Simulation summary

| Compound | Space group | Functional | Bulk modulus B0 [GPa] | experimental value |
|---|---|---|---|---|
| ordered ZrBr3.5Cl0.5 | P1, No. 1 | PET-MAD-S 1.6+D3(BJ) (machine-learned potential) | 12 | - |
| LiMgOs2O6 | R32, No. 155 | MACE-MPA-0 (machine-learned potential) | 170 | - |
| Na3PN2O6 | Imm2, No. 44 | SevenNet-0 (machine-learned potential) | 20 | - |
| Li2NbOsO6 | R-3, No. 148 | SevenNet-0 (machine-learned potential) | 126 | - |
| rocksalt scandium(III) nitride | - | MS2 | 219 | bulk modulus = 221 GPa (powder, synchrotron XRD in a diamond anvil cell to 53.9 GPa) |
| Sc2AlN3 | P2/m | PBE | 206 | - |
| RbKBr2 | P4/mmm | r²SCAN | 18 | - |
| CdYO2Br | P21/m | PBEsol | 52 | - |
| Zn2AsI | P3m1 | PET-MAD-S 1.6 (machine-learned potential) | 30 | - |
| Zr2TiSiO8 | I-4m2, No. 119 | PBE | 195 | - |
| Al6P4SbAs | Cm | PET-MAD-S 1.6+D3(BJ) (machine-learned potential) | 73 | - |
| ordered Na0.5Li0.5CaHSiO4 | P1, No. 1 | MACE-MPA-0+D3(BJ) (machine-learned potential) | 77 | - |
| Ti2PtNiGe2 | R3m, No. 160 | MACE-MPA-0 (machine-learned potential) | 149 | - |
| Hf2Zr2CN3 | P-3m1, No. 164 | MACE-MPA-0 (machine-learned potential) | 248 | - |
| sphalerite-type cadmium(II) telluride | - | PET-MAD-S 1.6 (machine-learned potential) | 37 | bulk modulus = 42 GPa (zincblende) |
| ordered Cd0.5Mg0.5Se0.375Te0.625 | Pm, No. 6 | PET-OMat-S (machine-learned potential) | 38 | - |